Within PBE0, ordered CdS₀.₅Se₀.₅ in P3m1 (biaxially strained by -3.6% in the (0001) plane, cell otherwise fixed) is found to have a calculated minimum direct band gap of 2.168 eV.
Within HSE06@PBE, PbSb2O6-type SrSb₂O₆ in P3̄1m (-3% strain applied along the [0001] axis) is found to have a calculated minimum direct band gap of 4.837 eV.
Mg₃Hg₃Se₅S in Cm was studied in GLLB-SC, where its calculated minimum direct band gap equals 1.062 eV.
Within DFT (LDA), Hf3ZrO8 in P-43m is found to have a calculated minimum direct band gap of 4.341 eV.
Within r2SCAN+rVV10, Sc₂TaVO₈ in I4̄ (biaxially strained by +3% in the (001) plane, cell otherwise fixed) is found to have a calculated minimum direct band gap of 2.829 eV.
In experiments on WSSe (alloy, P63/mmc), the optical gap is 1.77 eV (1 layer, micro-photoluminescence peak). 2H-WSSe in P6₃mc was studied in GW (G0W0 from PBE) (remark: doubtful), where its calculated minimum direct band gap equals 2.192 eV.
Within DFT-PBEsol, K₂SbNbO₆ in Pmm2 (biaxially strained by -3% in the (100) plane, cell otherwise fixed) is found to have a calculated minimum direct band gap of 2.136 eV.
Within r2SCAN+rVV10, Ta₃VO₁₀ in Amm2 is found to have a calculated minimum direct band gap of 2.467 eV.
A sheet of Sb4S3Se3 (+1% biaxial strain in its plane) was studied in DFT-HSE06, where its calculated minimum direct band gap equals 1.748 eV.
Rb₅AgTe₃ in P6̄2m (at p = 1 GPa) was studied in DFT-r2SCAN, where its calculated minimum direct band gap equals 1.557 eV.
Within DFT-PBEsol, ordered Zn₀.₂₅Cd₀.₇₅S₀.₅Se₀.₅ in P3m1 is found to have a calculated minimum direct band gap of 0.740 eV.
Pb₃S₂Se in P3̄m1 (+1.5% strain applied along the [112̄0] axis) was studied in HSE06@PBE, where its calculated minimum direct band gap equals 0.593 eV.
In experiments on MgSiO3 (enstatite, Pbca), the band gap is 8.8 eV (300 K, normal-incidence specular reflectance). MgSiO₃ in R32 was studied in HSE06@PBE, where its calculated minimum direct band gap equals 7.289 eV.
Mg₂Zn₂OF₆ in Pmmn was studied in HSE06@PBE, where its calculated minimum direct band gap equals 5.959 eV.
Within HSE06@PBE, a two-dimensional crystal of Bi₂Se₂Te is found to have a calculated minimum direct band gap of 1.756 eV.
Within PBE+D3(BJ), ordered InTe₀.₅Se₀.₂₅S₀.₂₅ in P3m1 ((0001) biaxial strain, ε = -1%) is found to have a calculated minimum direct band gap of 0.227 eV.